Computed values

r2SCAN gives CaF2 (#189) (remark: without LO-TO splitting) an ω_max(Γ) of 434 1/cm. As measured, CaF2 (fluorite, Fm-3m) has a highest zone-centre phonon of 320 cm⁻¹ (Raman spectroscopy). PET-OMAD-S (machine-learned potential) predicts that Mg6S5Se (#12) (remark: without LO-TO splitting) has an ω_max(Γ) of 350 1/cm. GFN1-xTB (tight binding) predicts that PbSe2 (#140) (remark: without LO-TO splitting) has an ω_max(Γ) of 301 1/cm. HSE06 predicts that Nb2FeMn (#225) (remark: doubtful; without LO-TO splitting) has an ω_max(Γ) of 220 1/cm.